{"formula": "cubic TiRh7", "sg": "Fm-3m", "xc": "optB88-vdW", "volume [Å³ per atom]": 14}
{"formula": "tetragonal LiCd2GaS4", "sg": "I-42m", "case": "-1.5% equibiaxial strain in (001)", "xc": "PET-OMat-S (machine-learned potential)", "volume [Å³ per atom]": 23}
{"formula": "MgHgZn2Se4", "sg": "I-42m", "xc": "PET-OMat-S+D3(BJ) (machine-learned potential)", "volume [Å³ per atom]": 25}
{"formula": "MgTiIrRh", "sg": "F-43m", "xc": "HSE06", "volume [Å³ per atom]": 14}
{"formula": "monoclinic Y2CoRh2Ge", "sg": "C2/m", "xc": "HSE12", "volume [Å³ per atom]": 17}
{"formula": "tetragonal ordered Mg0.5Cd0.5SiP2", "sg": "I-4", "xc": "PBEsol", "volume [Å³ per atom]": 21}
{"formula": "rhombohedral Li4HgN2", "sg": "R-3m", "xc": "vdW-DF2", "volume [Å³ per atom]": 12}
{"formula": "δ-Ga2O3", "experiment": "Ga2O3 (C2/m): volume 10.44 Å³/atom (273 K, diffraction)", "xc": "r2SCAN", "volume [Å³ per atom]": 10}
{"formula": "NbTiFe", "sg": "Imma", "xc": "MACE-MPA-0 (machine-learned potential)", "remark": "doubtful: it relaxed to a cell whose proportions differ from the given one's by over 8%", "volume [Å³ per atom]": 15}
{"formula": "tetragonal MgSeO4", "sg": "I-4", "xc": "PBEsol", "volume [Å³ per atom]": 19}
{"formula": "rhombohedral ordered Cd0.4Mg0.6S0.4Te0.6", "sg": "R3m", "case": "+1% equibiaxial strain in (0001)", "xc": "r2SCAN", "volume [Å³ per atom]": 30}
{"formula": "rhombohedral Cs2K2BeAs2", "sg": "R-3m", "xc": "r2SCAN", "volume [Å³ per atom]": 39}
{"formula": "baddeleyite-type TiO2", "sg": "P21/c", "case": "+1.5% biaxial strain in the (001) plane", "experiment": "unstrained TiO2 (P21/c): volume 8.68 Å³/atom (diffraction)", "xc": "r2SCAN", "volume [Å³ per atom]": 10}
{"formula": "TiMo5", "sg": "Cmmm", "xc": "r2SCAN", "volume [Å³ per atom]": 16}
{"formula": "tetragonal CaV2Ga4", "sg": "I4/mmm", "xc": "r2SCAN+rVV10", "volume [Å³ per atom]": 16}
{"formula": "monoclinic Ba2LaZrO6", "sg": "C2/m", "case": "under an applied pressure of 12 GPa", "xc": "r2SCAN+SOC", "volume [Å³ per atom]": 15}